{"formula": "MgS", "sg": "F-43m", "xc": "PET-MAD-S 1.6 (machine-learned potential)", "longitudinal speed of sound in a polycrystal [km/s]": 6.440, "transverse speed of sound in a polycrystal [km/s]": 3.167, "elastic Debye temperature [K]": 374.0}
{"formula": "AgMg2InO4", "sg": "I-42m", "xc": "HSE06", "formation energy [eV per atom]": -1.8}
{"formula": "Nb2Pd", "sg": "Fmmm, no. 69", "case": "biaxial ε∥ = -0.5%, (100) plane", "xc": "r2SCAN", "lowest optical phonon at the zone centre (negative if imaginary) [cm⁻¹]": 89.81}
{"formula": "BaSrAl4S4Se4", "sg": "C222, no. 21", "xc": "PBEsol", "volume [Å³ per atom]": 26}
{"formula": "HfNbV2C4", "sg": "P2/m, no. 10", "xc": "r2SCAN", "formation energy [eV per atom]": -0.7}
{"formula": "Al7P2As3Bi2", "sg": "R3m, no. 160", "xc": "SCAN", "remark": "doubtful: the gap is so narrow that the bands may be crossed or inverted", "calculated smallest direct gap [eV]": 0.231}
{"formula": "Ga4AlN2As3", "sg": "R3m, no. 160", "case": "biaxial ε∥ = +1%, (0001) plane", "xc": "HSE06", "density of states within about 0.2 eV of the Fermi level [states/eV per atom]": 0.068, "energy relative to the unstrained cell [meV/atom]": 1.990, "mean in-plane stress, positive in tension [GPa]": 1.767}
{"formula": "ordered CdS0.75Te0.25", "sg": "Cm, no. 8", "xc": "PBEsol", "formation energy [eV per atom]": -0.5}
{"formula": "AgRhS2", "sg": "P-3m1, no. 164", "case": "constrained to the NaRhS2 lattice", "xc": "r2SCAN", "remark": "without LO-TO splitting", "highest zone-center phonon [cm⁻¹]": 300}
{"formula": "BaSiS3", "sg": "C2/m, no. 12", "case": "constrained to the BaSiSe3 lattice", "xc": "HSE06", "mean distance to the nearest neighbour [Å]": 2.336, "mean distance from the S site to its first shell of neighbours [Å]": 2.134}
{"formula": "HfZr2VN4", "sg": "I4/mmm, no. 139", "case": "constrained to the HfZr2NbN4 lattice", "xc": "PBEsol", "calculated band gap [eV]": 0.0}
{"formula": "MgNi3S4", "sg": "P-43m", "case": "+1.5% shear strain between [001] and [110]", "xc": "PET-OMat-S (machine-learned potential)", "lowest optical phonon at the zone centre (negative if imaginary) [cm⁻¹]": 90.50}
{"formula": "Ni2ZnGe", "sg": "P4/mmm, no. 123", "xc": "r2SCAN", "volume [Å³ per atom]": 12}
{"formula": "CrPt4", "sg": "I4/m", "xc": "HSE06", "remark": "not the ground state", "volume [Å³ per atom]": 15}
{"formula": "CuAl2SbSe2", "sg": "I-4m2, no. 119", "xc": "PET-OMAD-S (machine-learned potential)", "elastic constant C44 [GPa]": 33.28, "Poisson's ratio (Hill average)": 0.329, "longitudinal speed of sound in a polycrystal [km/s]": 4.524, "transverse speed of sound in a polycrystal [km/s]": 2.286, "elastic Debye temperature [K]": 265.6}
{"formula": "Ba2AlNbO6", "sg": "Fm-3m", "case": "+3% uniaxial strain along [111]", "xc": "r2SCAN", "static dielectric constant": 34}
{"formula": "SiC2N4", "sg": "Pn-3m, no. 224", "xc": "vdW-DF3-opt2", "formation energy [eV per atom]": -0.2}
{"formula": "wurtzite CdS", "sg": "P63mc", "case": "at 6 GPa", "experiment": "CdS (P63mc) at ambient pressure: volume 25.12 Å³/atom (diffraction)", "xc": "Stillinger-Weber (force field)", "volume [Å³ per atom]": 23}
{"formula": "Mg2Pb3S5", "sg": "R-3m", "case": "-1% uniaxial strain along [1-100]", "xc": "PBEsol0", "calculated band gap [eV]": 1.0}
{"formula": "Cu2ZnIn2Se3S2", "sg": "Cm", "xc": "SevenNet-0 (machine-learned potential)", "transverse speed of sound in a polycrystal [km/s]": 1.867, "elastic Debye temperature [K]": 217.9}
{"formula": "AgCuAsO4", "sg": "I-4", "case": "+3% shear strain between [100] and [001]", "xc": "SevenNet-0 (machine-learned potential)", "lowest optical phonon at the zone centre (negative if imaginary) [cm⁻¹]": 20.59}
{"formula": "GaSBr", "sg": "C2/m, no. 12", "case": "constrained to the AlSBr lattice", "xc": "r²SCAN+D3(BJ)", "remark": "without LO-TO splitting", "highest zone-center phonon [cm⁻¹]": 365}
{"formula": "La6ZnGaIn4", "sg": "I4/mmm", "xc": "HSE06", "formation energy [eV per atom]": -0.6}
{"formula": "In4GaPSb4", "sg": "R3m, no. 160", "xc": "PBEsol", "density of states within about 0.2 eV of the Fermi level [states/eV per atom]": 0.049, "shear modulus (Hill average) [GPa]": 22.89, "Young's modulus (Hill average) [GPa]": 59.13, "elastic constant C11 [GPa]": 80.29, "elastic constant C12 [GPa]": 32.29, "elastic constant C13 [GPa]": 27.39}